First-principles data

- Ag<sub>3</sub>VTe<sub>4</sub> (P-43m), sodium substituting for silver, site fraction 1/12: HSE06 calculated largest eigenvalue gap in the neighborhood of the Fermi level 1.305 eV, calculated ε(lowest unoccupied) − ε(highest occupied) 1.305 eV
- La<sub>2</sub>YLuO<sub>6</sub> (R3), neutral oxygen-site vacancy (site 1 of 2), 30 atoms per supercell: PBEsol calculated largest eigenvalue gap in the neighborhood of the Fermi level 2.502 eV, calculated ε(lowest unoccupied) − ε(highest occupied) 0.825 eV
- Cs<sub>3</sub>GeF<sub>7</sub> (P4/mbm): r2SCAN+D3(BJ) calculated largest eigenvalue gap in the neighborhood of the Fermi level 5.662 eV, calculated ε(lowest unoccupied) − ε(highest occupied) 5.662 eV
- Li4SrAs2 (R-3m), Si substituting for As, 1 in 14: HSE06 calculated largest eigenvalue gap in the neighborhood of the Fermi level 1.223 eV, calculated ε(lowest unoccupied) − ε(highest occupied) 0.000 eV
- potassium germanium chloride (KGeCl<sub>3</sub>) (P2<sub>1</sub>/m), indium substituting for germanium, site fraction 1/6: r2SCAN+D3(BJ) calculated largest eigenvalue gap in the neighborhood of the Fermi level 2.034 eV, calculated ε(lowest unoccupied) − ε(highest occupied) 1.061 eV
- Li<sub>2</sub>HgBr<sub>4</sub> (P-42m), antimony substituting for mercury, site fraction 1/4: DD-r2SCANH calculated largest eigenvalue gap in the neighborhood of the Fermi level 2.781 eV, calculated ε(lowest unoccupied) − ε(highest occupied) 0.000 eV, total magnetic moment per cell 1 μ_B, max. atomic spin moment m<sub>s</sub> 0.480 μ_B
- zeta-V2O5 (C2/m), neutral O vacancy (site 7 of 8), 42-atom cell: HSE06 (remark: doubtful: a hybrid seldom loses a moment, so this one has probably kept a false state from its start) calculated largest eigenvalue gap in the neighborhood of the Fermi level 1.272 eV, calculated ε(lowest unoccupied) − ε(highest occupied) 0.941 eV, total magnetic moment per cell 0.000 μ_B, max. atomic spin moment m<sub>s</sub> 0.922 μ_B; vs lab value: undoped V2O5 (Pmmn): band gap 2.2 eV
- LiSnBr<sub>3</sub> (R3c), germanium substituting for tin, site fraction 1/8: HSE06 calculated largest eigenvalue gap in the neighborhood of the Fermi level 3.827 eV, calculated ε(lowest unoccupied) − ε(highest occupied) 3.827 eV
- InCrBF<sub>6</sub> (P1): HSE06 calculated largest eigenvalue gap in the neighborhood of the Fermi level 3.738 eV, calculated ε(lowest unoccupied) − ε(highest occupied) 3.738 eV, max. atomic spin moment m<sub>s</sub> 3.690 μ_B
- keatite (silica): HSE06 calculated largest eigenvalue gap in the neighborhood of the Fermi level 7.564 eV, calculated ε(lowest unoccupied) − ε(highest occupied) 7.564 eV; vs lab value: SiO2 (phase not stated): band gap 8.8 eV (approximate value)
- scandium(III) sulfide (Sc<sub>2</sub>S<sub>3</sub>) (R-3c), indium substituting for scandium, site fraction 1/16: LDA calculated largest eigenvalue gap in the neighborhood of the Fermi level 1.181 eV, calculated ε(lowest unoccupied) − ε(highest occupied) 1.181 eV; vs lab value: undoped Sc2S3 (Fddd): band gap 2.78 eV
- Sr<sub>6</sub>HfO<sub>8</sub> (Fm-3m): DD-r2SCANH calculated largest eigenvalue gap in the neighborhood of the Fermi level 6.626 eV, calculated ε(lowest unoccupied) − ε(highest occupied) 6.626 eV
- Cd<sub>3</sub>PI<sub>3</sub> (Pm): PBEsol calculated largest eigenvalue gap in the neighborhood of the Fermi level 1.344 eV, calculated ε(lowest unoccupied) − ε(highest occupied) 1.344 eV
- PtGeTe (Pca2<sub>1</sub>), neutral tellurium-site vacancy, 24 atoms per supercell: HSE06 calculated largest eigenvalue gap in the neighborhood of the Fermi level 0.250 eV, calculated ε(lowest unoccupied) − ε(highest occupied) 0.250 eV
- post-perovskite magnesium metagermanate, hafnium substituting for magnesium, site fraction 1/6: B1WC calculated largest eigenvalue gap in the neighborhood of the Fermi level 2.856 eV, calculated ε(lowest unoccupied) − ε(highest occupied) 2.856 eV; vs lab value: undoped MgGeO3 (Pbca): optical gap 5.68 eV (polycrystal, 295 K, diffuse reflectance)
- RbAg<sub>3</sub>CdC<sub>6</sub>N<sub>6</sub> (P312), neutral carbon-site vacancy, 34 atoms per supercell: DD-RSH-CAM calculated largest eigenvalue gap in the neighborhood of the Fermi level 5.118 eV, calculated ε(lowest unoccupied) − ε(highest occupied) 5.118 eV, total magnetic moment per cell 2 μ_B, max. atomic spin moment m<sub>s</sub> 1.611 μ_B